Simulation summary

DFT (PBEsol) predicts that tetragonal Co<sub>2</sub>NiAl [P4/mmm, No. 123] (at 3 GPa) has a lowest zone-center optical phonon frequency (negative if imaginary) of 193.7 cm-1. DFT-LDA predicts that trigonal SrZnSbH [P3m1, No. 156] has a heat of formation of -0.71 eV atom⁻¹. DFT (PBEsol) predicts that trigonal SrGa<sub>2</sub>Ge<sub>2</sub> [P-3m1, No. 164] has a DOS within ~0.2 eV of E<sub>F</sub> of 0.204 states/eV per atom, an orientationally averaged unscreened plasma frequency of 3.027 eV, a bare in-plane plasma frequency ω<sub>p</sub>,ab of 3.358 eV, a c-axis Drude plasma frequency of 2.221 eV, a (ρλ)_avg over directions of 38.16 10⁻¹⁶ Ω m² and a ρλ figure of merit for basal-plane transport of 32.37 10⁻¹⁶ Ω m². In the lab, unstrained TiPdGe (P-62m) shows a volume of 15.52 Å³/atom (293 K, diffraction). PET-OMat-S (machine-learned potential) gives TiPdGe [P-62m] (-0.5% uniaxial strain along [11-20]) a volume per atom of 15.8 Å³/atom. As measured, SrZnO2 (Pnma) has a volume of 13.90 Å³/atom (diffraction). r2SCAN+D3(BJ)-ATM gives SrZnO2 [Pnma] a volume per atom of 13.6 Å³/atom. MACE-MPA-0 (machine-learned potential) gives rhombohedral RbGaH [R-3m, No. 166] (remark: doubtful: it relaxed to a cell whose proportions differ from the given one's by over 8%) a G<sub>Hill</sub> of 8.78 GPa, a Hill-averaged Young's modulus of 22.00 GPa, a second-order elastic constant C<sub>11</sub> of 45.72 GPa, a second-order elastic constant C<sub>12</sub> of 13.28 GPa, a second-order elastic constant C<sub>13</sub> of 14.52 GPa and a second-order elastic constant C<sub>33</sub> of 10.44 GPa. DFT (PBEsol) gives Tl2SeBr6 [I4/m] an electron band mass of 0.46 m_e. r2SCAN meta-GGA gives monoclinic SrIn<sub>2</sub>I<sub>4</sub> [C2/m, No. 12] (at 2 GPa) a longest In–X distance (X = first-shell neighbor) of 3.931 Å and a volume strain ε<sub>V</sub> of -12.68 %. r2SCAN meta-GGA gives rhombohedral Lu<sub>2</sub>N [R-3m, No. 166] a heat of formation of -1.28 eV atom⁻¹. r2SCAN meta-GGA predicts that hexagonal ordered ScTe<sub>0.5</sub>Se<sub>0.5</sub> [P-6m2, No. 187] (+3% strain applied along the [0001] axis) has an electron-phonon resistivity at 300 K of 54.0 uOhm cm. Measurements on HfO2 (tetragonal, P42/nmc) find a density of 10 g/cm³ (high-temperature form). r2SCAN meta-GGA gives HfO2 [Pbcn] a density of 9.508 g/cm³, a mean nearest-neighbour (NN) spacing of 2.036 Å, a lattice parameter a of 4.903 Å, a b of 5.742 Å, a cell parameter along the c axis of 5.223 Å and an average of the 6 shortest interatomic distances from the Hf site of 2.095 Å. DFT (PBEsol) gives IrPdAl4 [C2/m] a heat of formation of -0.65 eV atom⁻¹.